Calculated properties

We ran GW (G₀W₀@r²SCAN) on the (100) surface of Ga2O3 [Pbcn] (3.7 Å film) and found that its calculated band-gap energy is 4.62 eV. As measured, bulk Ga2O3 (β, C2/m) has an optical gap of 4.7 eV (single crystal, (100) face, UV transmission).
When the (110) surface plane of Rh3MnZr4 [P4/mmm, #123] (4.6 Å film) is calculated with hybrid DFT (HSE06), the calculated band-gap energy is 0.00 eV.
We ran DFT (r2SCAN) on the (111) surface plane of Ga2Ti6O [Fm-3m, #225] (18.5 Å film) and found that its calculated band-gap energy is 0.00 eV.
When YbCsI3 [Pnma, #62] is calculated with hybrid DFT (HSE06) (remark: 4f levels left out), the calculated band-gap energy is 5.19 eV.
When the (311) surface plane of GaSc3 [Pm-3m, #221] (7.8 Å film) is calculated with MS-PBEl, the calculated band-gap energy is 0.00 eV.
We ran hybrid DFT (HSE06) on the (010) surface plane of V2Cu2O7 [Fdd2, #43] (15.2 Å film) (remark: not the ground state) and found that its calculated band-gap energy is 2.61 eV. As measured, bulk V2Cu2O7 (Fdd2) has a band gap of 2.13 eV (powder, diffuse reflectance).
When Zr5RuFe4 [P4/mmm] is calculated with hybrid DFT (HSE06), the calculated band-gap energy is 0.00 eV.
When ordered Zn0.5Cd0.5Se [Pmn21, #31] is calculated with revTPSS, the calculated band-gap energy is 1.12 eV. When Zn0.5Cd0.5Se (alloy, F-43m) is measured, the band gap is 2.1 eV (experimental value quoted from Adachi's 2009 compilation).
We ran HSEsol on LaTlI [P-3m1] and found that its calculated band-gap energy is 0.51 eV.
When GaVTa [Imma, #74] is calculated with DFT (r2SCAN), the calculated band-gap energy is 0.00 eV.
We ran DFT (r2SCAN) on the (001) surface plane of CuAg2 [P4/nmm, #129] (11.1 Å film) and found that its calculated band-gap energy is 0.00 eV.
When the (010) surface plane of TiLi2O3 [C2/c, #15] (4.3 Å film) is calculated with DFT (r2SCAN), the calculated band-gap energy is 2.63 eV.
We ran hybrid DFT (HSE06) on the (100) surface plane of BiSr2RbO5 [Immm, #71] (8.5 Å film) and found that its calculated band-gap energy is 2.77 eV.
When a 2D sheet of 4H-AgI [P63mc, #186] (3 layers) is calculated with DFT (r2SCAN), the calculated band-gap energy is 2.18 eV. In the lab, bulk AgI (wurtzite, P63mc) shows a band gap of 2.8 eV (300 K).
When gamma-FeSi2 is calculated with TM, the calculated band-gap energy is 0.00 eV. In experiments on FeSi2 (orthorhombic β, Cmce), the band gap is 0.85 eV (298 K, direct).
When the (100) surface plane of Rh7Nb3 [C2/m, #12] (6.9 Å film) is calculated with DFT (PBEsol), the calculated band-gap energy is 0.00 eV.
When the (100) surface plane of AlV5 [Cmmm, #65] (4.3 Å film) is calculated with HSE12s, the calculated band-gap energy is 0.00 eV.
We ran sX-LDA on the (010) surface plane of Zn2MgS3 [Imm2, #44] (5.8 Å film) and found that its calculated band-gap energy is 3.36 eV.
We ran hybrid DFT (HSE06) on the (001) surface of Fe5Al6 [Immm] (5.9 Å film) and found that its calculated band-gap energy is 0.00 eV.
When GaAl5In2Te2Se2S4 [Cm, #8] is calculated with HSE06+D3, the calculated band-gap energy is 1.00 eV.
When the (110) surface plane of NiRhMo2 [Pmmm, #47] (11.0 Å film) is calculated with TASK, the calculated band-gap energy is 0.00 eV.
When Sb6S3Se2Te4 [Cm, #8] is calculated with DFT (LDA) (remark: doubtful: the gap is so narrow that the bands may be crossed or inverted), the calculated band-gap energy is 0.11 eV.
When the (010) surface plane of MoW3Nb [Fmm2, #42] (4.5 Å film) is calculated with hybrid DFT (HSE06), the calculated band-gap energy is 0.00 eV.
We ran DFT (PBEsol) on the (010) surface plane of HgCsBrI2 [P21/m, #11] (6.7 Å film) and found that its calculated band-gap energy is 2.68 eV.
We ran SCAN on Ga2B4AsSb5 [Pmm2, #25] and found that its calculated band-gap energy is 0.00 eV.
When RhPt2Ni5 [I4/mmm] is calculated with DFT (r2SCAN), the calculated band-gap energy is 0.00 eV.
We ran HISS on the (110) surface plane of CoRu4Ta2Ti3 [P4mm, #99] (6.4 Å film) and found that its calculated band-gap energy is 0.00 eV.
We ran hybrid DFT (HSE06) on RhIn4 [P4/mmm] and found that its calculated band-gap energy is 0.00 eV.
When AlIn4N3P2 [R3m, #160] is calculated with r²SCAN+rVV10, the calculated band-gap energy is 0.00 eV.
We ran DFT (r2SCAN) on the (11-20) surface plane of LuCa2SbO6 [R-3, #148] (5.7 Å film) and found that its calculated band-gap energy is 2.69 eV.
We ran vdW-DF-cx on the (001) surface plane of W8Nb2Ta [C2/m, #12] (13.7 Å film) and found that its calculated band-gap energy is 0.00 eV.
We ran DFT (r2SCAN) on the (010) surface plane of Zn5SSe2Te2 [Cm, #8] (4.1 Å film) and found that its calculated band-gap energy is 2.98 eV.